In experiments on unstrained CaSe (NaCl type, Fm-3m), the band gap is 3.85 eV (single crystal, 2 K, indirect, X conduction band to Gamma valence band). At the r²SCAN level, rock-salt CaSe (Fm-3m) (+2.25% shear strain between [001] and [110]) shows a calculated energy gap of 2.5 eV.
According to GGA-PBE, GeZr2O6 (C222) (remark: doubtful) has a mh* (harmonic average over directions) of 3.269 mₑ.
At the GGA-PBEsol level, CuZn2GaSe4 (R3m) (+2% biaxial strain in the (0001) plane) shows a D(E) averaged from about 0.2 eV below to about 0.2 eV above EF of 0.225 states/eV per atom, an E_strain of 6.605 meV atom⁻¹ and an average of the two in-plane principal stresses (tension taken as positive) of 2.350 GPa.
As measured, unstrained Na2Se (Fm-3m) has a volume of 26.31 Å³/atom (diffraction). According to PET-OMat-S (machine-learned potential), antifluorite Na2Se (Fm-3m) (+1% biaxial strain in the (110) plane) has an average volume per atom of 27 Å^3/atom.
As measured, NiSi (Pnma) has a volume of 12.10 Å³/atom (diffraction). According to LDA, MnP-type nickel monosilicide has an average volume per atom of 11 Å^3/atom.
According to PET-OMat-S+D3(BJ) (machine-learned potential), anatase TiO2 (I41/amd) (-2% uniaxial strain along [110]) has an E_strain of 2.410 meV atom⁻¹ and a σ_uniaxial (tensile > 0) of -3.251 GPa.
At the LDA level, Na5NF2 (P4/mmm) (pressurized to 12 GPa) (remark: doubtful) shows a D(E) averaged from about 0.2 eV below to about 0.2 eV above EF of 0.051 states/eV per atom.
According to LDA (VWN), HfPd2Te4Se2 (P3m1) has a D(E) averaged from about 0.2 eV below to about 0.2 eV above EF of 0.481 states/eV per atom.
According to EAM (force field), WMo2 (Fmmm) (-2% biaxial strain parallel to (100)) has an E_strain of 21.03 meV atom⁻¹ and an average of the two in-plane principal stresses (tension taken as positive) of -10.73 GPa.
According to LDA, MnNi2Cu (Cmmm) (uniaxially strained by +1% along [100]) has a magnetization M of 0.0 Bohr magnetons per atom.
According to HSE06@PBE, strontium aluminum tantalate (P4/mmm) has a calculated energy gap of 3.0 eV.
According to PET-OMat-S (machine-learned potential), WMoO6 (Fm-3m) (+2% biaxial strain parallel to (001)) has an E_strain of 19.15 meV atom⁻¹ and an average of the two in-plane principal stresses (tension taken as positive) of 10.20 GPa.
According to GGA-PBEsol, LaNiSi2 (Cmcm) has a D(E) averaged from about 0.2 eV below to about 0.2 eV above EF of 0.444 states/eV per atom.
At the GGA-PBE level, InAlN2 (P3m1) (remark: without LO-TO splitting) shows a maximum zone-center phonon frequency (no LO-TO splitting) of 691 cm-1.
According to LAK, AuInSTe (R3m) has a D(E) averaged from about 0.2 eV below to about 0.2 eV above EF of 0.033 states/eV per atom.
According to EAM (force field), AgCuPt (P3m1) has a modulus of rigidity (Hill average) of 50.69 GPa, an isotropic Young's modulus in the Voigt–Reuss–Hill (VRH) scheme of 136.4 GPa, an elastic tensor component C11 of 256.2 GPa, an elastic tensor component C12 of 131.8 GPa, an elastic tensor component C13 of 88.24 GPa and an elastic tensor component C33 of 213.9 GPa.
At the r2SCAN0 level, Ga4P2AsSb (Pmm2) (+2% biaxial strain in the (100) plane) shows a calculated direct band gap of 1.559 eV.
At the r²SCAN level, La2MgIn9 (P-3m1) (-1.5% biaxial strain parallel to (0001)) shows a relative change in the (0001) interplanar spacing of 0.850 %.
At the GGA-PBE level, AsTaTe4 (Cmmm) (pressurized to 1 GPa) shows a maximum distance from As to its first-shell neighbors of 2.912 Å and a volume strain εV of -2.003 %.
At the GGA-PBE level, a sheet of WMoTe4 (-1% uniaxial strain along a shortest lattice vector) (remark: doubtful: it includes the strain energy of another functional's geometry) shows an E_strain of 3.581 meV atom⁻¹.
According to RPBE, Y2MnIrPb2 (P-4m2) has a density of states at the Fermi level of 0.668 states/eV per atom, a degree of spin polarisation around EF of 60.66 % and a maximum local spin moment of 3.820 μB.
When NbN (Fm-3m) is measured, the volume is 10.57 Å³/atom (diffraction). According to WC, niobium mononitride (Fm-3m) has an average volume per atom of 11 Å^3/atom.
According to PBE+D3(BJ), TiHfS2Se2 (P2/m) (remark: doubtful) has a D(E) averaged from about 0.2 eV below to about 0.2 eV above EF of 0.149 states/eV per atom.
When Au (Fm-3m) is measured, the longitudinal speed of sound is 3.24 km/s (approximate), the transverse speed of sound is 1.225 km/s (cubic, 0 K) and the Debye temperature is 170 K (approximate). According to EAM (force field), fcc gold has a longitudinal sound velocity vl (polycrystalline) of 3.255 km s⁻¹, a vt (polycrystal) of 1.197 km s⁻¹ and a Debye temperature (elastic) of 157.4 K.
Measurements on ZrN (Fm-3m) find a volume of 11.99 Å³/atom (diffraction). At the r²SCAN level, rock-salt zirconium mononitride shows an average volume per atom of 12 Å^3/atom.
According to HSE06@PBE, a sheet of SnSe has an EA of 3.2 eV.
At the SCAN level, AgLiCuS2 (I-4m2) shows a D(E) averaged from about 0.2 eV below to about 0.2 eV above EF of 0.549 states/eV per atom.
In the lab, unstrained Li2GeTeO6 (R3) shows a band gap of 4.65 eV (powder, diffuse reflectance). According to HSE06@PBE, Li2GeTeO6 (R3) (-1.5% biaxial strain in (11-20), no Poisson relaxation) has a calculated energy gap of 3.4 eV.
Measurements on unstrained CoNi (alloy, Fm-3m) find an ordered moment of 1.8 μB (for Co, neutron diffuse scattering). At the rSCAN level, CoNi (P63/mmc) (on the lattice of CoCu) shows a D(E) averaged from about 0.2 eV below to about 0.2 eV above EF of 1.054 states/eV per atom, a ⟨vF⟩ of 3.381 10⁵ m/s, a degree of spin polarisation around EF of -73.74 % and a maximum local spin moment of 1.919 μB.
At the GGA-PBE level, Cs2LiInBr6 (Fm-3m) (pressurized to 1.5 GPa) shows an average volume per atom of 31 Å^3/atom.
According to GGA-PBEsol, MgZnO2 (P3m1) (ordered, space group P3m1, 33% unlike pairs) has an average volume per atom of 12 Å^3/atom.
At the GGA-PBEsol level, lithium zirconium nitride (P-3m1) shows a modulus of rigidity (Hill average) of 119.7 GPa, an isotropic Young's modulus in the Voigt–Reuss–Hill (VRH) scheme of 279.6 GPa, an elastic tensor component C11 of 367.0 GPa, an elastic tensor component C12 of 69.15 GPa and an elastic tensor component C13 of 58.93 GPa.